Calculated properties

formula; symmetry; case; theory; remark; result; observed
TaV2Ir3Rh3Zn3; Imm2, orthorhombic; -; GGA-PBEsol; -; "vL (polycrystal) 5.297 km/s; polycrystalline shear wave velocity 2.670 km/s; elastic Debye temperature θD 372.6 K"; -
Bi2O2Te; I4/mmm; -0.8% biaxial strain in the (001) plane; TM; -; "electronic DOS in a window of about ±0.2 eV centered on the Fermi energy 0.044 states/eV per atom; elastic strain energy 1.590 meV atom⁻¹; mean biaxial stress (tension positive) -1.410 GPa"; -
GeSSe; Cmmm; -; HSE06+D3(BJ); -; maximum zone-centre phonon frequency ω_max of the modelled cell 444.5 cm^-1; -
RbScTe2; R-3m, rhombohedral; -; HSE; -; calculated minimum vertical band gap 2.281 eV; -
Cr10MnCu; C2/m; -; AM05; -; "electronic DOS in a window of about ±0.4 eV centered on the Fermi energy 1.290 states/eV per atom; maximum local spin moment 0.001 μB"; -
SrBiBS4; C2/m, monoclinic; -; optB86b-vdW; -; calculated minimum vertical band gap 1.866 eV; -
BaCaAgAu2; I-4m2; -; MS2; -; electronic DOS in a window of about ±0.2 eV centered on the Fermi energy 0.465 states/eV per atom; -
RuPtCuAl3; Amm2, orthorhombic; -; HSE; -; electronic DOS in a window of about ±0.2 eV centered on the Fermi energy 0.390 states/eV per atom; -
Sc2GeTe; P63/mmc, hexagonal; -; r²SCAN; -; lowest q = 0 optical phonon frequency ν_opt (minus sign if imaginary) 77.35 cm^-1; -
LuO2; C2/m; -; HSE; -; calculated minimum vertical band gap 5.963 eV; -
CaIrGaSi; R3m, rhombohedral; on the lattice of CaIrGaAl; DFT-LDA; -; "electronic DOS in a window of about ±0.2 eV centered on the Fermi energy 0.472 states/eV per atom; ⟨vF⟩ 5.961 10⁵ m/s"; -
alpha-Bi2SeO5; Aem2, orthorhombic; +1.6% biaxial strain in the (100) plane; HSE06+D3(BJ); -; calculated minimum vertical band gap 4.158 eV; -
ordered Sn0.4Ge0.6S0.4Se0.6; R3m, rhombohedral; -1.5% uniaxial strain along [0001]; r2SCAN+rVV10; -; calculated Eg 0.25 eV; -
In6N2P2SbAs; P1, triclinic; -; PET-MAD-S 1.6 (machine-learned potential); -; E_form -0.14 eV atom⁻¹; -
Ba2IrZnN; P4/mmm; +1% uniaxial strain along [110]; r2SCAN+SOC; -; V/N 25.5 Å^3/atom; -
SiC; P-6m2; -2% uniaxial strain along [0001]; r2SCAN+rVV10; -; V/N 13.7 Å^3/atom; unstrained SiC (R3m): volume = 10.34 Å³/atom (diffraction)
RuIr2; Cmcm, orthorhombic; -; r²SCAN; -; "electronic DOS in a window of about ±0.4 eV centered on the Fermi energy 1.005 states/eV per atom; direction-averaged Drude plasma frequency 7.989 eV; orientation-averaged ρλ product 4.704 10⁻¹⁶ Ω m²"; -
ZnAg3Zr4Bi4; I4mm, tetragonal; -; PET-OMat-S (machine-learned potential); -; V/N 23.8 Å^3/atom; -
SiCl3; R-3, rhombohedral; -; PET-OMAD-S+D3(BJ) (machine-learned potential); -; E_form -1.24 eV atom⁻¹; -
VMo2NbC4; Cmmm; -; GGA-PBEsol; -; E_form -0.25 eV atom⁻¹; -
rock-salt CdS; Fm-3m; +1% uniaxial strain along [111]; GLLB-SC; -; calculated minimum vertical band gap 2.355 eV; unstrained CdS (P63mc): band gap = 2.41 eV
δ-Ga2O3; -; at 4.5 GPa; r²SCAN; -; "lowest q = 0 optical phonon frequency ν_opt (minus sign if imaginary) 148.2 cm^-1; ε∞ (isotropic average) 3.875; directionally averaged long-wavelength refractive index 1.968; refractive index difference ne − no 0.000"; "Ga2O3 (C2/m) at ambient pressure: electronic permittivity = 3.72 (square of refractive index); Ga2O3 (β, C2/m) at ambient pressure: refractive index = 1.95 (at 589 nm)"
SrIrZn2; R3m, rhombohedral; -1.5% biaxial strain in the (0001) plane; SG4; without LO-TO splitting; ω_max(Γ) 253 cm^-1; -
Ti2Mn2Ru; R-3m, rhombohedral; -; r²SCAN; doubtful; "electronic DOS in a window of about ±0.2 eV centered on the Fermi energy 0.857 states/eV per atom; spin polarisation near the Fermi level -31.80 %; maximum local spin moment 3.557 μB"; -
ordered Mg0.5Zn0.5Rh; Fm-3m, cubic; -; HSEsol; -; "electronic DOS in a window of about ±0.2 eV centered on the Fermi energy 0.393 states/eV per atom; ⟨vF⟩ 8.904 10⁵ m/s"; -
AlSe; Fm-3m, cubic; -; DFT-LDA; -; E_form -0.48 eV atom⁻¹; -
Zr2Pd2Ag2InAl; P-4m2; -; GGA-PBEsol; -; "single-crystal elastic constant C33 152.0 GPa; single-crystal elastic constant C44 63.76 GPa; Poisson's ratio νH in the Hill approximation 0.398; vL (polycrystal) 4.534 km/s; polycrystalline shear wave velocity 1.868 km/s; elastic Debye temperature θD 242.6 K"; -
Pt6AlGe; I-42m, tetragonal; -; r²SCAN; -; V/N 15.0 Å^3/atom; -
ordered Cd0.5Hg0.5Se0.25Te0.75; Pmm2, orthorhombic; -; HSE; -; E_form -0.45 eV atom⁻¹; -
Ta3Mo5; Amm2, orthorhombic; -; TM; -; V/N 16.3 Å^3/atom; -
KAlSeTe; I212121, orthorhombic; -; r²SCAN; -; hole effective mass (harmonic mean over directions) 0.671 m_e; -
Ga2STe2; Imm2, orthorhombic; -; GGA-PBEsol; -; "lowest q = 0 optical phonon frequency ν_opt (minus sign if imaginary) 60.85 cm^-1; ε∞ (isotropic average) 9.455; directionally averaged long-wavelength refractive index 3.075"; -